Simulation summary

Compound  Symmetry  Theory  ΔEf [eV per atom]  experiment
yttrium indium germanide (Y5In2Ge)  #140  r²SCAN  -0.6  -
cobalt protactinium bromide (CoPa6Br15)  #229  r²SCAN+U+rVV10  -1.4  -
Sc4Pt2AgGa intermetallic  #166  r²SCAN  -0.9  -
potassium platinum oxide (K3PtO2)  #58  r²SCAN  -1.1  -
hafnium zirconium carbide (HfZrC)  #12  r²SCAN  -0.7  -
Y2ScAl3 intermetallic  #123  r²SCAN  -0.4  -
lithium protactinium sulfide (LiPaS3)  #12  r²SCAN+rVV10  -1.7  -
Ca3Cd(CO3)4  R32  r²SCAN  -2.2  -
Pd5Cu4In intermetallic  #123  r²SCAN  -0.2  -
Bi2TaO5F  #29  r²SCAN  -2.3  -
MoPd6Pt intermetallic  #38  r²SCAN  -0.1  -
Sr2LaRuO6  P21/c  r²SCAN  -2.6  -
YbNi intermetallic  #62  r²SCAN  -0.3  formation enthalpy = -56 kJ/mol (direct reaction calorimetry)
Zr5Al3 intermetallic  #140  r²SCAN  -0.4  formation enthalpy = -384 kJ/mol (Knudsen effusion)
neodymium cobalt germanide (NdCoGe3)  #107  r²SCAN  -0.5  -
C10H15N3O2  #13  r²SCAN+rVV10  -0.1  -
erbium copper germanide (Er2CuGe6)  #38  r²SCAN  -0.4  -
manganese nickel arsenide (Mn6Ni16As7)  #225  r²SCAN  -0.3  -
rubidium lithium lanthanum bromide (Rb2LiLaBr6)  #14  r²SCAN+rVV10  -2.1  -
HfIr  Cmcm  r²SCAN  -1.1  HfIr (phase not stated): formation enthalpy = -196.1 kJ/mol, or -1.016 eV/atom (crystal structure not reported)
Hf2TiNiPd3As4  #6  r²SCAN  -0.8  -
SrMgAg2Sn2 intermetallic  #164  r²SCAN  -0.3  -
lithium copper aluminum oxide (Li3CuAl2O6)  #12  r²SCAN  -2.4  -
Nb6RuZn intermetallic  #200  r²SCAN  -0.2  -